Within HSE, zinc-blende magnesium telluride is found to have a computed E_g of 3.3 eV. Experimentally, it has a band gap of 3.5 eV (quoted in the Experimental column of Table 1).
Within r²SCAN, VRuPt3 [C2/m] is found to have a computed E_g of 0.0 eV.